Calculated properties

Ge3Si (P-6m2), -1% uniaxial strain along [0001] / PBE0 / theoretical bandgap energy 1.3 eV
BiSbS3, sheet / HSE06@PBE / theoretical bandgap energy 1.2 eV
hcp yttrium (No. 194) / RPBE / theoretical bandgap energy 0.0 eV [experiment: band gap 0 eV (α, a metal, no gap)]
In2S3 (R-3c) / HSE06@PBE / theoretical bandgap energy 1.5 eV [experiment: In2S3 (I41/amd): band gap 2.1 eV]
ReB2-type RuB2 (P63/mmc) / LDA / theoretical bandgap energy 0.0 eV [experiment: RuB2 (Pmmn): band gap 0 eV (a metal, no gap)]
Sb2SSeTe (No. 160), ε_biax = +0.75% in the (0001) plane / PBE0@PBE / theoretical bandgap energy 1.0 eV
CdZn5S6 (P3m1) / PBEsol0 / theoretical bandgap energy 3.6 eV
ordered AgTa0.5Nb0.5O3 (No. 83) / PBEsol / theoretical bandgap energy 1.1 eV
HfVN2 (P4/mmm), no spin / LAK / theoretical bandgap energy 0.0 eV
TiIr3O8 (No. 12) / LAK / theoretical bandgap energy 0.0 eV
Cs2S (caesium sulphide) (No. 194) / r2SCAN / theoretical bandgap energy 2.7 eV
ordered GaTe0.5Se0.5 (No. 187), pressure: 2 GPa / LDA (remark: doubtful: the gap is so narrow that the bands may be crossed or inverted) / theoretical bandgap energy 0.1 eV [experiment: GaTe0.5Se0.5 (alloy, monoclinic, C2/m): band gap 1.8 eV (nanostructure, photoluminescence)]
PtCdInZn (No. 99) / PBEsol / theoretical bandgap energy 0.0 eV
In2GaP2As (No. 44) / WC / theoretical bandgap energy 0.4 eV
FeSi-type cobalt monosilicide, ε_biax = -4.5% in the (001) plane / TPSS / theoretical bandgap energy 0.0 eV
ordered GeS0.25Se0.5Te0.25 (No. 6), +0.75% [100] uniaxial strain / SCAN / theoretical bandgap energy 0.9 eV